First-principles data

| Formula | Symmetry | System | Theory | Remark | Result | experiment |
|---|---|---|---|---|---|---|
| Fe₃CoB₂ | #42 | Fe-site Mn (Mn_Fe) (next to 4 B, 3 Co and 8 Fe), doped with 16.7% manganese and biaxially strained by +1.6% in the (010) plane (tetragonal {110}) | DFT-LDA | - | density of electronic states g(E) within roughly 0.4 eV on either side of the Fermi level 0.943 states/eV per atom; spin polarisation in the vicinity of the Fermi level 3.08 %; total spin magnetic moment of the cell 10.24 Bohr magnetons; largest atomic spin magnetic moment 1.625 Bohr magnetons | - |
| In3PAs2 | C2 | (100) surface, 18.9 Å film | DFT-LDA | - | surface energy γ 0.71 J m-2 | - |
| SrAlGe | P-6m2 | - | TPSS | - | theoretical energy gap 0.00 eV | band gap = 0 eV (a metal, no gap) |
| TaNbN2 | P-6m2 | - | PET-OMAD-S (machine-learned potential) | without LO-TO splitting | highest optical phonon frequency at Γ 598 cm-1 | - |
| Lu2Pd2Pb | P4/mbm | (100) surface, 7.7 Å film | r2SCAN meta-GGA | - | electron work function 3.54 eV | - |
| body-centered tetragonal ZnO | - | (1 0 0) facet, 11.1 Å thick layer | HSE06@PBE | - | ionisation energy 7.22 eV | ZnO (P63mc): ionisation energy = 7.3 eV (n-type, photoelectric emission) |
| WMoO₆ | #51 | - | DFT (PBEsol) | - | a-axis lattice constant 7.496 Å; b-axis length 3.768 Å; c-axis length 7.897 Å; calculated density 5.595 g/cm^3; mean nearest-neighbor separation 1.819 Å; mean bond length at the Mo site for 5-fold coordination 1.861 Å | - |
| wolframite-type ZnWO₄ | - | (0 0 1) facet, 12.3 Å thick layer | MS2 | - | theoretical direct band gap 3.118 eV | - |